Computed values

r2SCAN run on CdInS4Sn in Imma finished: calculated band gap with SOC = 0.00 eV
r2SCAN+rVV10 run on AsBa3Bi in Cmmm finished: calculated band gap with SOC = 0.00 eV
HSE06 run on AuSnTe3 in P-1 finished: calculated band gap with SOC = 0.00 eV
r2SCAN run on CaO6RhSb in P-31c finished: calculated band gap with SOC = 0.00 eV
HSE06 run on AuRhTe4 in C2/m finished: calculated band gap with SOC = 0.00 eV
r2SCAN run on Al8Pt3Y3 in C2/m finished: calculated band gap with SOC = 0.00 eV
r2SCAN+rVV10 run on NaCmSe2 in R-3m finished: calculated band gap with SOC = 1.96 eV
r2SCAN run on La2Pt3 in Cmce finished: calculated band gap with SOC = 0.00 eV
r2SCAN run on MoPd4Pt4 in I4/mmm finished: calculated band gap with SOC = 0.00 eV
r2SCAN run on O2ScSn in R-3m finished: calculated band gap with SOC = 0.00 eV
r2SCAN run on MgO6Ra2Ru in Fm-3m finished: calculated band gap with SOC = 0.00 eV
r2SCAN run on Pt2Sn in Pnma finished: calculated band gap with SOC = 0.00 eV
r2SCAN run on AgAuY in I4mm finished: calculated band gap with SOC = 0.00 eV
HSE06 run on Bi3Cs4Tl in Pmm2 finished: calculated band gap with SOC = 0.00 eV
r2SCAN run on Y2Sc3PuS6 in C2/m finished: calculated band gap with SOC = 0.00 eV
HSE06 run on Rh3SbY2 in P6_3/mmc finished: calculated band gap with SOC = 0.00 eV
r2SCAN run on Co9Te16 in P2/m finished: calculated band gap with SOC = 0.00 eV
r2SCAN+rVV10 run on AuBaCaTe3 in Cmcm finished: calculated band gap with SOC = 0.00 eV
HSE06 run on I2La4SSi in P2/m finished: calculated band gap with SOC = 0.00 eV
r2SCAN run on Li5Tl2 in R-3m finished: calculated band gap with SOC = 0.00 eV
r2SCAN+U run on FeSb4O12 in P1 finished: calculated band gap with SOC = 0.73 eV
r2SCAN run on In3Ir2Mg3Ni in P-62m finished: calculated band gap with SOC = 0.00 eV
r2SCAN+rVV10 run on La4PPtS2 in P2/m finished: calculated band gap with SOC = 0.00 eV
r2SCAN run on IrNb2Ni in P4/mmm finished: calculated band gap with SOC = 0.00 eV
HSE06 run on diindium selenide in P-3m1 finished: calculated band gap with SOC = 0.00 eV
HSE06 run on InS5Sr2Te in Cmc2_1 finished: calculated band gap with SOC = 0.00 eV
HSE06 run on La2PdPt3Sb4 in P-4m2 finished: calculated band gap with SOC = 0.00 eV
r2SCAN run on YHfPt in P4/nmm finished: calculated band gap with SOC = 0.00 eV
r2SCAN+rVV10 run on Rb4Tl3AgCl8 in R-3m finished: calculated band gap with SOC = 3.62 eV
r2SCAN run on BaPd2Au3 in P6/mmm finished: calculated band gap with SOC = 0.00 eV
HSE06 run on BaSr3Ti4O12 in I4mm finished: calculated band gap with SOC = 3.34 eV; vs experiment: Ba0.25Sr0.75TiO3 (alloy, Pm-3m): band gap = 3.4 eV (film, UV-vis spectrophotometry)
r2SCAN run on NiPtRhZr in Pmmm finished: calculated band gap with SOC = 0.00 eV